## CBr4N2S3 [Pna2_1, orthorhombic], P = 3 GPa
optB88-vdW results
remark: without LO-TO splitting
highest-frequency Γ mode without LO–TO splitting: 1298 1/cm

## Sr3MoO6 [C2/m, monoclinic], ε_[010] = -0.75%, uniaxial
TPSS results
calculated smallest direct gap: 2.615 eV

## VPt3 [P6_3/mmc, hexagonal]
PBEsol results
atomic volume: 14.4 Å³ per atom
measured: VPt3 (Pm-3m): volume = 14.59 Å³/atom (diffraction)

## ZrVSi2O7 [C2], spins alternating (110) planes
PBEsol results
atomic volume: 11.6 Å³ per atom

## Sc2Rh4ZnGe [R-3m, rhombohedral]
PET-OMat-S (machine-learned potential) results
bulk modulus B: 159 GPa

## BaRhO6Cl [P312, trigonal]
HSE06 results
calculated smallest direct gap: 2.524 eV

## WRu4 [I4/m]
PBEsol results
stiffness matrix element C33: 487.2 GPa
stiffness matrix element C44: 225.4 GPa
ν (Hill average): 0.281
longitudinal sound velocity vl (polycrystalline): 6.333 km/s
polycrystalline shear wave velocity: 3.494 km/s
Debye temperature derived from elastic moduli: 482.8 K

## RhAu3Cu4 [I4/mmm, tetragonal]
HSE06 results
calculated electronic band gap: 0.00 eV